Compound & Symmetry & measured & Theory & Calculated band gap [eV] \\
\hline
Sb3SeBr4Cl3 & P3m1 & - & HSE06 & 2.5 \\
TaHS2 & R3m & - & HSE06 & 2.8 \\
Ba2OTe & Cmcm & Ba2OTe (P4/nmm): optical gap = 3.0 eV (approximate value) & r²SCAN+rVV10 & 2.0 \\
Sc3Mg2Cu3 & Immm & - & r2SCAN & 0.0 \\
Y5BS4 & I4/m & - & HSE06 & 0.0 \\
Ga2SnSe4 & Cccm & - & HSE06 & 2.0 \\
La3Au3Bi4 & I-43d & - & HSE06 & 0.8 \\
YNi3Co4O12 & Im-3 & - & r²SCAN+U & 1.2 \\
La2Pt4BiSb3 & P-4m2 & - & HSE06 & 0.0 \\
RbPu2Br6 & P-31m & - & HSE06 & 0.7 \\
barium metatantalate (BaTa2O6) & P4/mmm & BaTa2O6 (orthorhombic): band gap = 4.1 eV & HSE06 & 3.7 \\
Ca6Rh5O15 & R32 & - & HSE06 & 1.4 \\
sodium selenite (Na2SeO3) & P21/c & - & r2SCAN & 4.8 \\
Ag6Zn3F14 & P3 & - & HSE06 & 0.8 \\
Sr3Mg4In2 & C2/m & - & r2SCAN & 0.0 \\
ordered Zr2Te2.5Se0.5 & C2/m & - & HSE06 & 0.0 \\
BiRhO3 & C2/m & BiRhO3 (Pnma): band gap = 1.3 eV (powder, diffuse reflectance) & HSE06 & 1.6 \\
zinc selenite (ZnSeO3) & P21/c & - & HSE06 & 5.3 \\
BAsO3 & P21/c & - & HSE06 & 5.6 \\
Sr2Pd3Si & R-3m & - & r2SCAN & 0.0 \\
Lu6Co2Ga & Immm & - & r2SCAN & 0.0 \\
MnGe3Cl8 & P1 & - & HSE06 & 3.9 \\
Hf2Ti3C4 & C2/m & - & r2SCAN & 0.0 \\
δ-zinc chloride & - & - & HSE06 & 5.6 \\